DFT results

- orthorhombic La2YAl3O9 (space group Cmmm, orthorhombic), +2.4% biaxial strain in the (001) plane: LAK computed bandgap energy 3.50 eV
- orthorhombic CsCu2Cl3 (space group Cmcm, orthorhombic), -0.8% biaxial strain in the (001) plane: r²SCAN energy relative to the unstrained structure 0.454 meV/atom, mean in-plane stress σ_∥ (positive = tensile) -0.119 GPa
- rhombohedral Hf2Zr3Al (space group R32, rhombohedral): PET-OMat-S (machine-learned potential) elastic stiffness constant C44 42.55 GPa
- hexagonal Hf2NbMoN4 (space group P-6m2, hexagonal), +0.5% biaxial strain in the (0001) plane: PBEsol volume 10.8 Å³ per atom
- cubic ordered CuI0.25Cl0.75 (space group P-43m, cubic), -1% biaxial strain in the (111) plane: MACE-MPA-0 (machine-learned potential) lowest q = 0 optical phonon frequency ν_opt (minus sign if imaginary) 40.71 cm⁻¹
- monoclinic PtIrNi2Si4 (space group Pm, monoclinic): SevenNet-0 (machine-learned potential) bulk modulus B_0 155 GPa
- rhombohedral CdCu4S5 (space group R3m, rhombohedral): PET-MAD-S 1.6 (machine-learned potential) heat of formation -0.34 eV per atom
- orthorhombic HoMnGe (space group Pnma, orthorhombic): PBE lattice constant a 7.001 Å, b lattice parameter 4.129 Å, lattice parameter c 7.920 Å; vs experiment: a = 7.006, b = 4.091, c = 8.104 Å (diffraction, on the paper's own axes)
- tetragonal Rb5Fe2VO6 (space group I-42d, tetragonal): r²SCAN magnetic moment 0.43 Bohr magnetons per atom
- CaCdCl4, ultrathin sheet, -1.5% uniaxial strain in its plane, at right angles to a shortest lattice vector: PBEsol computed bandgap energy 3.98 eV
- tetragonal PbGeSi4N8 (space group I-4, tetragonal): PBEsol direction-averaged hole mass m_h (harmonic mean) 1.414 m_e
- B20 RuSi: PBEsol G_VRH 110.2 GPa, modulus of elasticity (Hill average) 285.2 GPa, elastic stiffness constant C11 329.8 GPa, elastic stiffness constant C12 182.0 GPa, elastic stiffness constant C44 144.0 GPa
- cubic SrCd3F8 (space group Pm-3m, cubic): PBEsol lattice constant a 5.490 Å, mass per unit volume 5.790 g/cm3, average nearest-neighbor distance ⟨d_NN⟩ 2.364 Å, shortest F–neighbor distance in the first coordination shell 2.357 Å, maximum distance from F to its first-shell neighbors 2.818 Å
- trigonal ZrSi4C3Ge2 (space group P3m1, trigonal): PBEsol volume 14.1 Å³ per atom
- orthorhombic TiTaRe2 (space group Pmmm, orthorhombic): PBE DOS within ~0.2 eV of E_F 0.491 states/eV per atom, ⟨v_F⟩ 6.127 10⁵ m/s
- tetragonal PbSiGe2 (space group P-4m2, tetragonal), -0.5% uniaxial strain along [110]: PET-MAD-S 1.6 (machine-learned potential) energy relative to the unstrained structure 0.139 meV/atom, uniaxial stress (tension positive) -0.311 GPa
- orthorhombic CsPbI3 (space group Amm2, orthorhombic): PBEsol relative total energy (Pnma phase taken as zero) 26.47 meV/atom
- rhombohedral Bi2FeNiO6 (space group R3, rhombohedral): SevenNet-l3i5 (machine-learned potential) G_VRH 39.72 GPa, modulus of elasticity (Hill average) 98.95 GPa, elastic stiffness constant C11 169.9 GPa, elastic stiffness constant C12 85.72 GPa, elastic stiffness constant C13 33.44 GPa, elastic stiffness constant C33 56.24 GPa
- monoclinic In2GaN3 (space group Cm, monoclinic): r²SCAN+D3(BJ) computed minimum vertical band gap 0.380 eV
- monoclinic Ti2ZrTaSi4 (space group Pm, monoclinic): PBEsol DOS within ~0.2 eV of E_F 0.461 states/eV per atom
- MgO, sheet: HSE06 electron affinity χ 1.68 eV
- hexagonal MgZn2O3 (space group P6_3mc, hexagonal): rigid-ion Morse (force field) volume 11.8 Å³ per atom
- ScInAl2O6 (space group R3): MACE-MPA-0 (machine-learned potential) volume 10.5 Å³ per atom
- monoclinic InGaO3 (space group C2/m, monoclinic): PBEsol (remark: doubtful) direction-averaged hole mass m_h (harmonic mean) 0.607 m_e
- hexagonal TiO2 (space group P6_222, hexagonal), -2% biaxial strain in the (10-10) plane: optB88-vdW energy relative to the unstrained structure 4.109 meV/atom, mean in-plane stress σ_∥ (positive = tensile) -1.612 GPa
- In2SeS (space group R3m), +2.25% biaxial strain in the (0001) plane, other dimensions held: PBE+D3 computed bandgap energy 0.21 eV
- cubic Ni2HgGe (space group Fm-3m, cubic): RPBE computed bandgap energy 0.00 eV
- orthorhombic ordered Sn0.5Ge0.5S (space group Pmn2_1, orthorhombic): GW (G0W0 from PBE) computed bandgap energy 1.03 eV
- trigonal AlB5N6 (space group P3m1, trigonal): GW (G0W0 from PBE) computed minimum vertical band gap 6.343 eV
- trigonal ReRu (space group P-3m1, trigonal): LAK DOS within ~0.2 eV of E_F 0.735 states/eV per atom, ⟨v_F⟩ 5.719 10⁵ m/s
- epsilon-TiH2 (space group I4/mmm): PBEsol DOS within ~0.2 eV of E_F 0.380 states/eV per atom, ⟨v_F⟩ 2.496 10⁵ m/s, G_VRH 25.63 GPa, modulus of elasticity (Hill average) 72.76 GPa, elastic stiffness constant C11 235.2 GPa, elastic stiffness constant C12 111.1 GPa
- cubic FeCoPt2 (space group Fm-3m, cubic): EAM (force field) (remark: not the ground state) volume 12.4 Å³ per atom